First-principles data

C$_{10}$H$_8$N$_2$ [P2$_1$/c, #14], uniaxial strain ∥ [001]: +1% by HSE06+D3 → volume per atom 10.5 A^3/atom; vs experiment: unstrained C10H8N2 (P21/c): volume = 10.67 Å³/atom (100 K, diffraction)
SnSiO$_3$ [R3m, #160] by BLYP+D3(BJ) (remark: doubtful) → CBM effective mass 0.31 mₑ
Hf$_2$NbTe$_6$ [C2/m, #12] by rev-vdW-DF2 → volume per atom 29.5 A^3/atom
AuCu [Pm$\bar{3}$m, #221] by CHGNet 0.3.0 (machine-learned potential) → volume per atom 14.9 A^3/atom; vs experiment: AuCu (P4/mmm): volume = 14.39 Å³/atom (diffraction)
Rb3SbO4 [Imm2] by DFT-PBEsol → harmonic mean of the directional hole effective masses 3.420 mₑ
Hf$_4$ZrS$_8$Te$_2$ [C2/m, #12], P = 1.5 GPa by rev-vdW-DF2 → volume per atom 23.2 A^3/atom
C$_{16}$H$_{11}$N$_3$ [P$\bar{1}$, #2] by rVV10 → volume per atom 9.5 A^3/atom; vs experiment: volume = 9.89 Å³/atom (293 K, diffraction)
chalcopyrite CuAlS2 [I-42d], +1% biaxial strain in the (001) plane by PET-MAD-S 1.6 (machine-learned potential) → volume per atom 18.5 A^3/atom; vs experiment: unstrained CuAlS2 (I-42d): volume = 18.38 Å³/atom (diffraction)
Ir$_8$Li$_3$HgGe$_4$ [I4/mmm, #139] by DFT-PBEsol → volume per atom 13.7 A^3/atom
Mn2S3 [R-3c], at 6 GPa by DFT-PBEsol → average DOS within approximately ±0.2 eV of the Fermi level 0.643 states/eV per atom, maximum local spin moment 1.760 μ_B
LiAgIn$_2$Sn$_2$Se$_8$ [Imm2, #44] by DFT-PBEsol → formation energy per atom -0.49 eV per atom
Sc$_2$Pt$_6$B [Fm$\bar{3}$m, #225], constrained to the Sc$_2$Ni$_6$B lattice by DFT (r2SCAN) → average DOS within approximately ±0.2 eV of the Fermi level 0.890 states/eV per atom
Pb2Pd2U [I4/mmm] by PBEsol+SOC → magnetization M 0.00 μB/atom
Pb3SnSe3Te [Amm2], -3% biaxial strain in the (001) plane by SCAN (remark: doubtful: this method may have relaxed the cell to another structure than the given one) → volume per atom 29.1 A^3/atom
Rh$_3$Zn$_2$Sb [P$\bar{3}$m1, #164], uniaxial strain ∥ [11$\bar{2}$0]: -2.4% by DFT (LDA) → volume per atom 14.1 A^3/atom
Ni5Si [Pmmn], spins ferromagnetic by hybrid DFT (HSE06) → calculated band-gap energy 0.00 eV
CuInSnS$_4$ thiospinel [Imma, #74] by DFT-PBEsol → volume per atom 20.4 A^3/atom
2H-WTe2 [P63/mmc] by r2SCAN+rVV10 → volume per atom 25.8 A^3/atom
Ta$_5$Mn$_4$Co [P4/mmm, #123] by WC → magnetization M 0.15 μB/atom
Pb$_8$Si$_7$C [R3m, #160] by PET-OMat-S (machine-learned potential) → C$_{44}$ 12.81 GPa, Poisson's ratio (Hill) 0.342, v$_L$ (polycrystal) 3.120 km/s, polycrystalline shear wave velocity 1.530 km/s, Debye temperature from elastic constants 166.0 K
NpSb$_2$ [P4/nmm, #129] by DFT-PBEsol (remark: not the ground state) → volumetric mass density 10.36 g/cm^3, average nearest-neighbor distance 3.051 angstrom, lattice constant a 4.265 angstrom, lattice constant c 8.467 angstrom, mean radius of the first coordination shell around the antimony site 3.099 angstrom
HgZn3Se3Te [Imm2] by hybrid DFT (HSE06) → volume per atom 26.0 A^3/atom
Sr4GeTeSe4 [I4/m], on the lattice of Ca4GeTeSe4 by DFT (r2SCAN) → average nearest-neighbor distance 2.917 angstrom, mean Sr-site bond distance (CN = 6) 3.014 angstrom
ZrNbO$_4$ [R$\bar{3}$m, #166], uniaxial strain ∥ [0001]: +1% by DFT (r2SCAN) → lattice constant a 3.551 angstrom, lattice constant c 17.57 angstrom, volumetric mass density 6.445 g/cm^3, average nearest-neighbor distance 2.167 angstrom, smallest first-neighbour distance of oxygen 2.162 angstrom, distance from O to its farthest first-shell neighbor 2.522 angstrom